Calculated properties

Formula  Symmetry  Case  measured  Theory  Remark  E$_{form}$ [eV per atom]
ZrTa$_{2}$S$_{2}$Se$_{4}$  P3m1  -  -  LDA  -  -1.06
Co$_{6}$TaZrSc$_{4}$  I4/mmm  -  -  AM05  doubtful: it includes the strain energy of another functional's geometry  -0.28
TiHfSe$_{2}$Te$_{2}$  P$\bar{3}$m1  -  -  HSE06+D3(BJ)  doubtful: it includes the strain energy of another functional's geometry  -1.07
SrCaSe4  C2/m  -  -  PBEsol+D3(BJ)  doubtful: it includes the strain energy of another functional's geometry  -1.26
Ni$_{4}$Re  I4/m  -  -  r2SCAN  -  -0.03
Mn$_{2}$Mg$_{2}$S$_{3}$Se  Cm  -  -  PBEsol  -  -0.90
ScIn2Al2N5  R3m  -  -  N12  doubtful: it includes the strain energy of another functional's geometry  -0.58
K2PdF6  Fm-3m  -  K2PdF6 (P-3m1): formation enthalpy -2040 kJ/mol, or -2.349 eV per atom (at 298 K, by solution calorimetry)  HSE06  -  -2.19
tantalum monophosphide  P$\bar{6}$2m  -  -  PET-MAD-S 1.6 (machine-learned potential)  -  -0.33
Al$_{5}$Ga$_{2}$Sb$_{7}$  R3m  -  -  HSE06  doubtful: it includes the strain energy of another functional's geometry  -0.27
tetragonal LaTeSe2O  P4/nmm, No. 129  -  -  MACE-MPA-0 (machine-learned potential)  -  -1.64
FeV  Imma  -  -  r2SCAN  doubtful  -0.03
Sn$_{3}$HfS$_{4}$Se$_{4}$  Pm  -  -  SCAN+rVV10  doubtful: it includes the strain energy of another functional's geometry  -0.70
Ga$_{2}$MgSiAs$_{4}$  Aem2  -  -  PBEsol  -  -0.26
GaPtZr$_{4}$  I422  -  -  PBEsol  -  -0.63
PbSrBa  P4/nmm  -  -  N12  -  -0.36
AlYO$_{2}$S  P4mm  -  -  LDA  -  -3.13
PtCo$_{8}$  I4/mmm  -  -  TM  doubtful: it includes the strain energy of another functional's geometry  0.00
In2Al2NAs3  Cmmm  -  -  PBEsol  -  0.10
CaSi2O5  Cmcm  -  CaSi2O5 (P-1): formation enthalpy -2483 kJ/mol (by high-temperature oxide melt calorimetry)  PBEsol  -  -2.82
Cs$_{2}$Cd$_{2}$SbBi  P4mm  -  -  TM  -  -0.38
Cu2Au3Ge  Cmmm  -  -  LDA  -  0.02
PS$_{2}$  P$\bar{3}$m1  -  -  HSE06+D3(BJ)  -  -0.13
Y$_{3}$GeN  Pm$\bar{3}$m  -  -  PBEsol  -  -1.12
Cd2Zn4S5Se  P3m1  -  -  PET-OMat-S (machine-learned potential)  -  -0.71
GeSn$_{3}$S$_{7}$Se  R3m  -  -  r2SCAN  -  -0.41
CdMnSSe  Pmm2  -  -  TM  doubtful: it includes the strain energy of another functional's geometry  -0.51
CuCo  Pm$\bar{3}$m  -  -  optB86b-vdW  -  0.27
Al$_{3}$CuPt$_{4}$  P2/m  -  -  PBEsol  -  -0.82
FeHfAs  P$\bar{6}$2m  -  -  r2SCAN  not the ground state; doubtful  -0.66
LaBaNO  Pca2$_{1}$  -  -  r2SCAN  -  -2.15
MoTaTi$_{2}$C$_{3}$  P$\bar{1}$  P-1 order with 80% unlike pairs  -  WC  doubtful: it includes the strain energy of another functional's geometry  -0.73